Computed values

* W2MoN3 in Amm2, P substituting for N (next to 4 Mo and 2 W), under +1% of biaxial strain in the (001) plane ({10-10} on the underlying hexagonal axes), 16.7% P: PBEsol DOS within ~0.4 eV of E_F 0.507 states/eV per atom
* AlAsGaP in No. 26: LDA volume per atom 21 Å³ per atom
* GeMg2N4Si in No. 4: PBEsol computed band gap 3.4 eV
* GaSb in No. 205: vdW-DF-cx (remark: doubtful: it includes the strain energy of another functional's geometry) formation energy 0.0 eV/atom [experiment: GaSb (F-43m): formation enthalpy = -41.9 kJ/mol]
* AlInN6Sc4 in No. 12, (010) slab, 4.7 Å film: PBEsol work function 3.3 eV
* Cu2LaPt3 in No. 65: PBE computed band gap 0.0 eV
* GeS2Se2Sn in No. 6, free-standing 2D crystal, 3 layers: PBE+D3(BJ) nearest-neighbor distance averaged over all atoms 2.524 angstrom, thickness between the outermost atoms 14.79 angstrom, mean interlayer distance 5.880 angstrom
* Ga2In2Se3Te in No. 156, Mn-for-In substitution (Mn_In) (site 1 of 2), 1 in 8: PET-OMat-S (machine-learned potential) (remark: doubtful: it includes the strain energy of another functional's geometry) substitution energy E_sub 1.0 eV
* Al3Rh in No. 187: PBEsol volume per atom 15 Å³ per atom
* Mn3Fe4 in R-3m, (0001) surface, 11.2 Å film: r²SCAN (remark: doubtful) work function 3.8 eV
* MgTe2Zn in No. 156, (11-20) slab, 8.8 Å film: PBEsol surface energy 0.3 J/m²
* PtSeTe in No. 164, Nb-for-Pt substitution (Nb_Pt) (next to 6 Te), 1 in 8: PET-OMat-S (machine-learned potential) substitution energy E_sub 0.5 eV